DFT results

Experiment gives Ca2Nb2O7 (phase not stated) a band gap of 4.3 eV (powder). evGW0@PBEsol gives Ca$_2$Nb$_2$O$_7$ (calcium pyroniobate) (C2/m, #12) a calculated VBM–CBM gap of 6.78 eV.

In experiments on MoO2 (P42/mnm), the volume is 11.02 Å³/atom (diffraction). PBEsol gives tetragonal molybdenum dioxide a V/N of 11.2 Å3/atom.